First-principles data

At the GFN1-xTB (tight binding) level, ordered Si$_{1.5}$Ge$_{0.5}$C (space group Cm, no. 8) (at 6 GPa) shows a cell volume per atom of 13.6 Å^3/atom.
At the GGA-PBEsol level, AlYO$_3$ (space group R$\bar{3}$, no. 148) shows a cell volume per atom of 11.2 Å^3/atom. Experimentally, AlYO3 (P63/mmc) has a volume of 12.34 Å³/atom (diffraction).
According to GGA-PBE, ZnAuMn$_2$ (space group P4/mmm, no. 123) (-2.25% uniaxial strain along [001]) has a cell volume per atom of 15.1 Å^3/atom.
At the GGA-PBE level, TaHfSi (space group P3212) shows a cell volume per atom of 17.9 Å^3/atom.
At the WC level, ZrOSe (space group F-43m) shows a cell volume per atom of 17.4 Å^3/atom.
According to DFT-LDA, CuAl2-type NiZr$_2$ has a cell volume per atom of 17.2 Å^3/atom. Experiment gives it a volume of 18.47 Å³/atom (diffraction).
At the SevenNet-0 (machine-learned potential) level, 4H-SiC (+3% biaxial strain in the (0001) plane) shows a cell volume per atom of 11.0 Å^3/atom. In experiments on unstrained SiC (24-layer polytype, R3m), the volume is 10.37 Å³/atom (diffraction).
According to SevenNet-0 (machine-learned potential), BiAuBa (space group P6$_3$/mmc, no. 194) (at 1 GPa) has a cell volume per atom of 32.9 Å^3/atom. As measured, BiAuBa (P63/mmc) at ambient pressure has a volume of 31.84 Å³/atom (diffraction).
At the GGA-PBEsol level, rock-salt NbC (at 4.5 GPa) shows a cell volume per atom of 10.8 Å^3/atom. In experiments on NbC (Fm-3m) at ambient pressure, the volume is 11.16 Å³/atom (diffraction).
At the r²SCAN level, pyrochlore In$_2$Ge$_2$O$_7$ shows a cell volume per atom of 10.5 Å^3/atom. As measured, In2Ge2O7 (C2/m) has a volume of 12.54 Å³/atom (diffraction).
At the DFT-LDA level, Mg$_4$CBr$_4$ (space group I4/mmm, no. 139) shows a cell volume per atom of 18.9 Å^3/atom.
At the AM05 level, HgRb$_2$F$_4$ (space group I4/mmm, no. 139) (at 2 GPa) shows a cell volume per atom of 19.4 Å^3/atom.
At the GGA-PBE level, SnSe2 (space group Fd-3m) shows a cell volume per atom of 28.2 Å^3/atom. When SnSe2 (P-3m1) is measured, the volume is 25.73 Å³/atom (diffraction).
At the GGA-PBEsol level, Ta4OsFe2Ir (space group R-3m) (-2.4% uniaxial strain along [0001]) shows a cell volume per atom of 15.0 Å^3/atom.
According to r²SCAN, HgZnSe2 (space group P3m1) has a cell volume per atom of 26.0 Å^3/atom.
According to DFT-LDA, SnHfCs$_4$Cl$_{12}$ (space group R$\bar{3}$m, no. 166) has a cell volume per atom of 27.4 Å^3/atom.